DFT results

According to RPBE, the (010) surface of WMo (Cmmm) (11.1 Å film) has a DOS near EF (about ±0.2 eV) of 0.750 states/eV per atom.
According to DFT (PBE), the neutral point defect Cu_i in ZnAlInSe4 (I-4) (35-atom cell, chemical potentials of the pure elements) (remark: doubtful) has an E_f of 0.91 eV.
At the r2SCAN meta-GGA level, BiVO4 (P4/nbm) shows a bulk modulus B0 of 136 GPa. Experimentally, BiVO4 (C2/c) has a bulk modulus of 150 GPa.
According to PBE+D3(BJ), an ultrathin sheet of WSeS (P-3m1) (1L) has a nearest-neighbor distance averaged over all atoms of 2.455 angstrom, a vertical height h between the lowest and highest atoms of 3.261 angstrom and a cell parameter a of 3.221 angstrom.
According to DFT-LDA, F substituting for O in K2TaSbO6 (Fm-3m) (1 in 24) has a calculated widest gap in the density of states around EF of 1.293 eV and a calculated energy separation between the highest filled and lowest empty states of 0.000 eV.
According to DFT-LDA, a rock salt ScN(110) slab (Fm-3m) (9.5 Å thick) has an ionization energy of 3.65 eV.
At the SevenNet-l3i5+D3(BJ) (machine-learned potential) level, a neutral Bi vacancy (site 2 of 3) in α-Bi2SeO5 (Aem2) (32-atom cell, from the pure elements) shows an E_f of 5.87 eV.
At the DFT (PBEsol) level, a vanadium substitutional on Ti in pyrophanite (MnTiO3) (1/8 substitution) shows a net magnetic moment of the simulation cell (spin only) of 1 Bohr magnetons and a max. atomic spin moment ms of 3.812 Bohr magnetons.
At the PBE0@PBE level, an InGaN2(010) slab (Pmc21) (11.7 Å thick) shows a calculated minimum direct band gap of 2.081 eV. As measured, In0.5Ga0.5N (alloy, wurtzite, P63mc) has a band gap of 1.75 eV (film, 295 K, optical absorption).
At the DFT (PBEsol) level, the point defect Sn_Ga in InGaAsSb (R3m) (1/7 substitution) shows a cell parameter a of 4.362 angstrom, a lattice constant c of 21.28 angstrom, an average distance from the dopant site to its 4 nearest neighbors of 2.778 angstrom and a lattice volume change on a per-atom basis of 2.199 %.
At the DFT (PBE) level, the neutral point defect Al_i in In5AlAs6 (P3m1) (36-atom cell, chemical potentials of the pure elements) (remark: doubtful: it includes the strain energy of another functional's geometry) shows an E_f of 2.51 eV.
At the AM05 level, an ultrathin sheet of In10AlGaTe12 shows an electron band mass of 0.17 m_e.
According to PET-OMAD-S (machine-learned potential), an In2AlAs3(100) slab (I-4m2) (8.4 Å thick) has a surface energy γ of 0.59 J m-2.
According to DFT-LDA, the point defect W_Nb in HfNbN2 (P-3m1) (1/8 substitution) has a DOS near EF (about ±0.4 eV) of 0.259 states/eV per atom.
According to DFT (PBEsol), an ultrathin sheet of SnPtS4 has a conduction band minimum below the vacuum level of 4.89 eV.
According to r2SCAN+rVV10, an In2SiS(11-20) slab (R3m) (4.3 Å thick) (remark: doubtful: it includes the strain energy of another functional's geometry) has a surface energy γ of 0.49 J m-2.
At the DFT (PBE) level, Sn3SiC4 (P-43m) shows a hardness (Vickers, empirical estimate) of 15.15 GPa, a polycrystalline longitudinal sound velocity of 6.742 km s⁻¹, a transverse acoustic velocity vT in polycrystalline form of 4.053 km s⁻¹ and an elastic Debye temperature θD of 545.0 K.
According to SevenNet-l3i5 (machine-learned potential), a Nb2CN(10-10) slab (P-3m1) (5.2 Å thick) has a surface energy γ of 2.22 J m-2.
At the SevenNet-l3i5 (machine-learned potential) level, the (010) surface of Pb5SSe4 (Immm) (6.2 Å film) shows a surface energy γ of 0.10 J m-2.
According to DFT (PBEsol), the (001) surface of rock-salt LaS (Fm-3m) (14.5 Å film) has an electron work function of 2.32 eV. In experiments on LaS (phase not stated), the work function is 3.73 eV (1500 K, thermionic emission).
At the DFT-LDA level, Ag substituting for Cd in zinc-blende CdTe (F-43m) (1 in 16) (remark: doubtful: it includes the strain energy of another functional's geometry) shows a substitution energy of 1.18 eV.
At the WC level, a Mn2As(100) slab (P4/nmm) (8.9 Å thick) (remark: doubtful: it includes the strain energy of another functional's geometry) shows a surface energy γ of 1.75 J m-2.
At the DFT (PBEsol) level, a LiFeP(100) slab (P4/nmm) (3.6 Å thick) (remark: doubtful) shows an electron work function of 4.03 eV.
According to DFT-LDA, an ultrathin sheet of bulk Janus 3R-MoSSe (2 monolayers) has a cleaving energy of 0.36 J m-2.